Formula & Symmetry & Case & Functional & Remark & Result & measured \\
\hline
KCrSe2 & R3m & - & LDA & - & largest spin moment on one atom 2.782 μB & - \\
Co$_{2}$PtRh & Cmmm, #65 & - & PBE & - & volume 13.1 Å³ per atom & - \\
Al3P2As & I-4m2 & - & GW (G0W0 from PBE) & - & computed smallest direct gap 2.590 eV & - \\
ordered WSe$_{1.5}$Te$_{0.5}$ & P3m1, #156 & -0.5% isotropic strain within the (0001) plane & rev-vdW-DF2 & - & electron effective mass 0.46 electron masses & - \\
Ca$_{2}$Au$_{2}$Pb & P4/mbm, #127 & ε_[110] = +2%, uniaxial & PBEsol & - & volume 24.5 Å³ per atom & unstrained Ca2Au2Pb (P4/mbm): volume 24.72 Å³/atom (293 K, diffraction) \\
fcc Ir & - & - & r²SCAN & - & bulk modulus 380 GPa & bulk modulus 370 GPa (fcc) \\
HfMo$_{5}$CN$_{5}$ & P3m1, #156 & -2.25% (0001) biaxial strain, out-of-plane dimension fixed & PBEsol & - & density of states within about 0.4 eV of the Fermi level 0.390 states/eV per atom & - \\
CaCl$_{2}$ & - & ultrathin sheet & LDA & - & ionization energy 8.26 eV & - \\
NbV$_{2}$WSi$_{8}$ & Pmmm, #47 & under 4 GPa pressure & PBE & - & longest distance from Si to its first shell of neighbours 2.755 Å; change in volume -2.090 % & - \\
KSrZrBiO$_{6}$ & F$\bar{4}$3m, #216 & - & HSE06@PBE & - & computed smallest direct gap 2.932 eV & - \\
BaTiTe$_{2}$H$_{2}$ & Pmm2, #25 & +0.75% isotropic strain within the (100) plane & SevenNet-0 (machine-learned potential) & without LO-TO splitting & highest zone-center phonon 1806 cm⁻¹ & - \\
fluorite-type CoSi$_{2}$ & Fm$\bar{3}$m, #225 & +0.8% isotropic strain within the (001) plane & PET-MAD-S 1.6 (machine-learned potential) & without LO-TO splitting & highest zone-center phonon 320 cm⁻¹ & - \\
CaCdCl$_{4}$ & - & ultrathin sheet, +1.5% in-plane uniaxial strain perpendicular to the shortest lattice vector & PBE & - & energy relative to the unstrained cell 0.401 meV/atom; uniaxial stress, positive in tension 0.330 N/m & - \\
TiVSi$_{4}$ & F222, #22 & - & PBE & - & density of states within about 0.2 eV of the Fermi level 0.323 states/eV per atom & - \\
Ta2VN3 & P-6m2 & - & PBEsol & - & formation energy -1.17 eV per atom & - \\
rhombohedral LaAlO3 & R-3c & +2% biaxial strain in the (11-20) plane & HSE06@PBE & - & computed smallest direct gap 5.254 eV & unstrained LaAlO3 (perovskite, R-3c): band gap 5.6 eV \\